DFT results

1. B6N5P (P-62m), at 3 GPa: rev-vdW-DF2 change in volume -6.803 %
2. GaAl3O6 (R-3): PBE theoretical smallest direct gap 4.713 eV [observed: GaAl3O6 (alloy, R-3c): band gap 7.88 eV (film, XPS energy-loss onset)]